When PbMg2SeTe2 [Cm] is calculated with r2SCANh, the calculated energy gap is 2.1 eV.
We ran r2SCAN+D3(BJ) on C2H6Zn [P21/c, No. 14] (in the unit cell of C2H6Hg) and found that its calculated energy gap is 4.7 eV.
When the iron silver fluoride FeAg3F7 [Cmmm, No. 65] is calculated with WC, the calculated energy gap is 0.0 eV.
We ran GAM on Pb3Sn2SSe4 [R3m, No. 160] (-4.5% biaxial strain in (0001), no Poisson relaxation) and found that its calculated energy gap is 0.0 eV.
We ran HSE06+D3 on ordered GaTe0.5Se0.5 [P3m1, No. 156] and found that its calculated energy gap is 1.2 eV. As measured, GaTe0.5Se0.5 (alloy, monoclinic, C2/m) has a band gap of 1.8 eV (nanostructure, photoluminescence).
When GeSi2O6 [C222] (+0.8% biaxial strain in the (001) plane) is calculated with HSE06@PBE, the calculated energy gap is 6.6 eV.
We ran GW (G₀W₀@r2SCAN) on AgNCO [Cmcm, No. 63] and found that its calculated energy gap is 3.6 eV. As measured, AgNCO (Cmcm) has an optical gap of 4.0 eV (optical).
We ran HSE06+D3(BJ) on the hafnium vanadium bromide HfVBr6 [P-31m, No. 162] (120° spin spiral) and found that its calculated energy gap is 2.3 eV.
When ordered Hf0.2Zr0.8Zn [P4/mmm, No. 123] (+1.6% [100] uniaxial strain, lateral dimensions fixed) is calculated with HSE, the calculated energy gap is 0.0 eV.
When Sn5S2Se8 [C2/m] is calculated with rev-vdW-DF2, the calculated energy gap is 0.4 eV. In the lab, SnS0.4Se1.6 (alloy, P-3m1) shows an optical gap of 1.41 eV (300 K, piezoreflectance).
When intermetallic TiMoRu2 [P4/mmm, No. 123] (biaxially strained by -1.6% in the (100) plane) is calculated with AM05, the calculated energy gap is 0.0 eV.
We ran GGA-PBEsol on RhCoNi2Pt2 [P1] (on the lattice of RhCoNi2Ag2) and found that its calculated energy gap is 0.0 eV.
We ran PBE0@PBE on PbSb2O6-type SrSb2O6 [P-31m, No. 162] and found that its calculated energy gap is 5.5 eV. When it is measured, the band gap is 5.0 eV (powder, optical).
We ran r2SCAN+D3(BJ) on C6Cl2N2S4 [P21/c, No. 14] (biaxially strained by +2.4% in the (001) plane) and found that its calculated energy gap is 0.9 eV.
When AgCdPS4 [I-4, No. 82] (in the unit cell of NaCdPS4) is calculated with DD-RSH-CAM, the calculated energy gap is 3.3 eV.
We ran HSE06+D3(BJ) on C4H4GaI3N2 [P-1, No. 2] (biaxially strained by -1.6% in the (001) plane) and found that its calculated energy gap is 3.3 eV.
We ran evGW0@r2SCAN on Ge3SeTe2 [P3m1] and found that its calculated energy gap is 0.6 eV.
When InAl4As4Sb [R3m] is calculated with HSE, the calculated energy gap is 1.3 eV.
When intermetallic Mo5Cr [C2/m, No. 12] (under uniaxial strain of +1% in the [010] direction) is calculated with SCAN, the calculated energy gap is 0.0 eV.
We ran HSE on ordered In0.5Ga0.5As [P3m1, No. 156] (biaxially strained by +0.8% in the (10-10) plane) and found that its calculated energy gap is 0.4 eV. As measured, In0.5Ga0.5As (alloy) has a band gap of 0.8 eV (polycrystal, 100 K, direct, n = 5e16 to 2.5e18 cm-3, photoconductivity).
We ran M06-2X on ordered Ga0.125Al0.875P0.25As0.75 [Pm, No. 6] (+2% biaxial strain in (100), no Poisson relaxation) and found that its calculated energy gap is 4.1 eV.
We ran mTASK on Ag2HfS2Se [C2/m, No. 12] and found that its calculated energy gap is 1.9 eV.
When MgV5O12 [C2] (+2% uniaxial strain along [100], other dimensions held) is calculated with HSE, the calculated energy gap is 1.3 eV.
When the barium lead scandium oxide BaPbSc4O8 [F-43m, No. 216] is calculated with evGW0@r2SCAN, the calculated energy gap is 4.3 eV.